formula & space group & system & functional & volume [Å³ per atom] & observed \\
\hline
Ga4 N1 P1 Sb2 & Amm2, no. 38 & - & LDA & 21.0 & - \\
Pt4 Ru1 Ta1 & F-43m, no. 216 & - & PBEsol & 15.8 & - \\
YSc2AlN4 & R-3m & at 3 GPa & LDA & 10.8 & - \\
Mg1 Mo1 Se4 & P2/c, no. 13 & - & PBEsol & 22.8 & - \\
Ti4C2SbP & P-6m2 & - & optB88-vdW & 13.9 & - \\
Ga1 I1 Se1 & C2/m, no. 12 & - & LDA & 29.7 & - \\
BiO2 & C2/c & +3% uniaxial strain along [001] & PET-MAD-S 1.6 (machine-learned potential) & 14.6 & unstrained BiO2 (C2/c): volume 13.98 Å³/atom (diffraction) \\
Hf1 O4 Sn1 & P2_1/c, no. 14 & - & PBEsol & 12.4 & - \\